Computed values

NaLiBe2Sb2 (P-3m1), +2.4% uniaxial strain along [11-20] by GW (G₀W₀@HSE06) => calculated bandgap 1.5 eV
F$_6$KOs (R$\bar{3}$m) by SevenNet-l3i5 (machine-learned potential) => E$_{form}$ -2.2 eV/atom
FeV$_3$ (Pm$\bar{3}$n) by MACE-MPA-0 (machine-learned potential) (remark: without LO-TO splitting) => maximum zone-center phonon frequency (no LO-TO splitting) 228 cm-1
Cd$_8$CuPt$_3$ (Pm$\bar{3}$m) by DFT-r2SCAN => volume per atom 21 Å³ per atom
BrLa$_3$O$_4$ (P4/mmm), on the lattice of Ac3O4Br by DFT-PBEsol (remark: without LO-TO splitting) => maximum zone-center phonon frequency (no LO-TO splitting) 486 cm-1
GaGe$_2$Sb (I$\bar{4}$2d) by DFT-PBEsol => θ$_D$^el 281.0 K
As$_2$Cu$_2$EuSr (P$\bar{3}$m1) by DFT-r2SCAN => transverse sound velocity v$_t$ of the polycrystalline aggregate 2.659 km/s, θ$_D$^el 313.9 K
Cd$_3$GaIn$_2$P$_3$Se$_3$ (Cm), at 1 GPa by DFT-r2SCAN (remark: without LO-TO splitting) => maximum zone-center phonon frequency (no LO-TO splitting) 354 cm-1
SrBePH (P3m1) by RPA@r²SCAN => E$_{form}$ -0.9 eV/atom
Nb$_8$NiRu$_3$ (C2/m) by SevenNet-0 (machine-learned potential) (remark: doubtful: it relaxed to a cell whose proportions differ from the given one's by over 8%) => bulk modulus B$_0$ 200 GPa
F$_6$MgTi (R$\bar{3}$) by DFT-HSE06 (remark: doubtful) => calculated E$_g$ (direct) 6.937 eV
Mo$_2$Nb$_3$ (I4/mmm) by PBEsol+DMFT => calculated bandgap 0.0 eV
Mo$_3$N$_5$Zr$_2$ (P$\bar{6}$m2) by DFT-PBEsol => N(E) within ~0.2 eV of E$_F$ 0.415 states/eV per atom, modulus of rigidity (Hill average) 165.9 GPa, Young's modulus (Voigt–Reuss–Hill average) 423.0 GPa, elastic stiffness coefficient c$_{11}$ 548.9 GPa, elastic stiffness coefficient c$_{12}$ 174.8 GPa, elastic stiffness coefficient c$_{13}$ 172.7 GPa
CsKNa$_2$Te$_2$ (P4mm) by DFT-r2SCAN => E$_{form}$ -1.2 eV/atom
AlKSeTe (I2$_1$2$_1$2$_1$), +2.4% uniaxial strain along [010] by PBEsol+D3(BJ) (remark: doubtful: it relaxed to a cell whose proportions differ from the given one's by over 8%) => volume per atom 30 Å³ per atom
Al$_4$CdP$_4$Te (R3m), +1% uniaxial strain along [11-20] by DFT (LDA) (remark: doubtful: the gap is so narrow that the bands may be crossed or inverted) => calculated E$_g$ (direct) 0.741 eV
AlAs$_4$Ga$_2$In (I$\bar{4}$2m) by DFT-HSE06 => calculated bandgap 1.3 eV
Ge$_3$PbTi$_8$ (Imm2) by vdW-DF3-opt2 (remark: doubtful: it includes the strain energy of another functional's geometry) => mixing enthalpy with respect to P63/mmc Ti$_2$Ge and P63/mmc Ti$_2$Pb 22.73 meV atom⁻¹
RbCN (Pmmn) by DD-PBE0 => calculated bandgap 10.0 eV
L12 ZrIr3 (Pm-3m) by DFT (LDA) => lowest zone-centre optic mode frequency (negative when imaginary) 144.6 cm-1
Ge$_3$N$_8$SiZn$_4$ (P1) by DFT-PBEsol => volume per atom 11 Å³ per atom
Ca$_2$O$_6$PbTi (Fm$\bar{3}$m) by rSCAN => hole effective mass m$_h$* harmonically averaged over directions 1.174 mₑ
Au$_3$CuLa$_2$ (Pmm2) by r²SCAN+D3(BJ) (remark: doubtful: it includes the strain energy of another functional's geometry) => E$_{form}$ -0.7 eV/atom
B1 NSc by SCAN => volume per atom 11 Å³ per atom; vs experimental value: volume = 11.46 Å³/atom (diffraction)
Pd$_2$PtSn (P4/mmm), -4.5% biaxial strain in the (001) plane, other dimensions held by DFT-HSE06 (remark: without LO-TO splitting) => maximum zone-center phonon frequency (no LO-TO splitting) 255 cm-1
KNO$_3$ (R32) by r²SCAN0 => calculated bandgap 6.3 eV
rock-salt ScP (Fm-3m) by DFT-PBEsol => E$_{form}$ -1.6 eV/atom; vs experimental value: formation enthalpy = -343 kJ/mol (298 K, Knudsen effusion at 1767-2209 K)
AsGeTa (P3$_2$12) by DFT-PBEsol => theoretical density 11.29 g/cm3, average distance from each atom to its closest neighbor 2.679 Å, unit cell dimension a 4.957 Å, lattice parameter c 6.812 Å, average distance between Ge and its 10 nearest neighbours 2.789 Å, average distance between As and its 10 nearest neighbours 2.791 Å
AgRhTi (C2/c) by SG4 => E$_{form}$ -0.3 eV/atom
Ge$_2$HfO$_8$Pb (C2/m) by DFT-r2SCAN => hole effective mass m$_h$* harmonically averaged over directions 1.675 mₑ
At$_3$Ca$_5$P$_3$Sr (Cm), at 6 GPa by DD-r²SCANH => calculated bandgap 2.6 eV
Ca3AlGa2Si2NbO14 (C2) by DFT-r2SCAN => E$_{form}$ -3.0 eV/atom